Computed values

InRu$_4$Hf$_5$ [P4/mmm]; WC; near-Fermi-level density of states (DOS, window half-width ≈ 0.2 eV) 0.415 states/eV per atom
GeI2 [P63mc], sheet, 2 layers; MS0; computed E$_{gap}$ 2.33 eV; vs measured: bulk GeI2 (P-3m1): band gap = 2.59 eV (optical measurement)